DFT results

According to LAK, a 2D sheet of germanium monosulfide (same cell size and shape as GeSe) has a calculated band gap of 2.01 eV.

At the HSE06@PBE level, Al8C4S3O (R3m) (biaxially strained by +0.5% in the (0001) plane) shows a calculated band gap of 1.28 eV.

According to HSE06@PBE, Ga6P5As (P3m1) has a calculated band gap of 1.68 eV.

According to PW91, D022 niobium trialuminide (uniaxial [001] strain of +3.6%) has a calculated band gap of 0.00 eV. When unstrained NbAl3 (tI8 (Al3Ti type), I4/mmm) is measured, the band gap is 0 eV (a metal, no gap).

At the HSE06@PBE level, MgCd2HgTe4 (Pm) (uniaxial [010] strain of -0.75%) shows a calculated band gap of 1.41 eV.

According to r2SCAN+rVV10, PbSnAs2 (R3m) has a calculated band gap of 0.49 eV.

According to GGA-PBEsol, ordered InP0.4Sb0.6 (R3m) (-2.25% biaxial strain parallel to (11-20), zero out-of-plane strain) has a calculated band gap of 0.00 eV.

At the r²SCAN level, LuAgSb4O12 (P-1) (remark: doubtful: so small a gap may close between the k-points) shows a calculated band gap of 0.05 eV.

At the PBE+D3 level, ordered Mg0.5Zn0.5Se (P3m1) (P3m1 ordered phase, 25% dissimilar pairs) shows a calculated band gap of 2.02 eV.

According to GGA-PBE, technetium mononitride (P63/mmc) (biaxially strained by +2.4% in the (0001) plane) has a calculated band gap of 0.00 eV.

At the PBE0@PBE level, Li3AlAs2Mo2O14 (P-1) (+2.4% [001] uniaxial strain, lateral dimensions fixed) shows a calculated band gap of 5.42 eV.

At the r²SCAN level, lutetium niobate (P-4m2) shows a calculated band gap of 1.76 eV.

At the HSE level, titanium ditelluride (Fd-3m) (same cell size and shape as SnTe2) shows a calculated band gap of 0.00 eV. Measurements on unstrained TiTe2 (P-3m1) find a band gap of 0 eV (metallic, no gap).

According to HSE06@PBE, Cs2ZrBr3I3 (R3m) (+1% biaxial strain in the (0001) plane) has a calculated band gap of 3.30 eV.

According to HSE03, bronze-phase titanium dioxide has a calculated band gap of 4.05 eV. Measurements on it find a band gap of 3.0 eV (TiO2 (B), n-type).

At the r2SCAN+D3(BJ) level, Mg2LaCu9 (P63/mmc) shows a calculated band gap of 0.00 eV.

According to B3LYP, Ga2AlN3 (P3m1) (uniaxial [11-20] strain of -1.5%) has a calculated band gap of 4.26 eV. Experimentally, Ga2AlN3 (alloy, P63mc) has a band gap of 4.09 eV (film, photoluminescence peak).

According to HSE, Y3NiAlS7 (P63) (FM ordering) has a calculated band gap of 2.53 eV.

According to r²SCAN, Ru2Rh3Co3 (P3m1) has a calculated band gap of 0.00 eV.

At the r2SCAN+D3(BJ)-ATM level, zinc-blende CdS (F-43m) (+1.5% biaxial strain in the (111) plane, other dimensions held) shows a calculated band gap of 1.49 eV. Measurements on unstrained CdS (sphalerite, F-43m) find a band gap of 2.4 eV.

At the RPBE+D3 level, ordered In0.5Al0.5Sb (F-43m) shows a calculated band gap of 0.58 eV.

According to r²SCAN, Ni3CuAl4 (R-3m) (biaxially strained by +2% in the (0001) plane) has a calculated band gap of 0.00 eV.

At the r²SCAN level, cubic double perovskite BYNO shows a calculated band gap of 3.53 eV. When Ba2YNbO6 (Fm-3m) is measured, the band gap is 3.8 eV (powder, diffuse reflectance).

According to LDA, PtCu3 (P4/mmm) (same cell size and shape as CoCu3) has a calculated band gap of 0.00 eV. As measured, unstrained PtCu3 (disordered fcc (A1), Fm-3m) has a band gap of 0 eV (metallic, no gap).